SnZnPbS₃ (P3m1, no. 156); PET-OMat-S (machine-learned potential) (remark: doubtful: it relaxed to a cell whose proportions differ from the given one's by over 8%); atomic volume: 24.6 Å³ per atom
SnHfS₂Se₂ (Cm, no. 8), -1.5% uniaxial strain along [001]; rVV10; atomic volume: 25.1 Å³ per atom
SnTiO₄ (I4̄m2, no. 119), 1 + 1 superlattice; rigid-ion Morse (force field); atomic volume: 12.3 Å³ per atom
Co₂WTa₃ (Fmm2, no. 42); PET-OMat-S (machine-learned potential); atomic volume: 15.2 Å³ per atom
Ni₃Nb (Fmmm, no. 69); DFT (r2SCAN); atomic volume: 12.1 Å³ per atom [lab value: Ni3Nb (Pmmn): volume 12.44 Å³/atom (diffraction)]
GeSi2 (P-3m1); optB88-vdW; atomic volume: 21.6 Å³ per atom
Sc₂Sr₃O₅S (P4/mmm, no. 123), +1.5% biaxial strain in the (001) plane; DFT-PBEsol; atomic volume: 16.2 Å³ per atom
Ga2InNAs2 (Cm); DFT (r2SCAN); atomic volume: 19.9 Å³ per atom
Al₄Co₃Ir (P4/mmm, no. 123); hybrid DFT (HSE06); atomic volume: 11.7 Å³ per atom
Nb3Mo3IrAl (R3); DFT-PBEsol; atomic volume: 15.9 Å³ per atom
SiGe (P4322), +1.2% uniaxial strain along [001]; Tersoff (force field); atomic volume: 21.4 Å³ per atom
InLi₃ (Fm3̄m, no. 225), at 3 GPa; BEEF-vdW; atomic volume: 16.6 Å³ per atom
Ca4Ag (I4/m); DFT (LDA); atomic volume: 32.5 Å³ per atom
In5As2P3 (R3m); DFT-PBEsol; atomic volume: 26.5 Å³ per atom
InZnIrZr (F4̄3m, no. 216); MS-B86bl; atomic volume: 17.3 Å³ per atom
Rh₃Ca₂As (R3̄m, no. 166), -1% biaxial strain in the (0001) plane; HSE12s; atomic volume: 17.1 Å³ per atom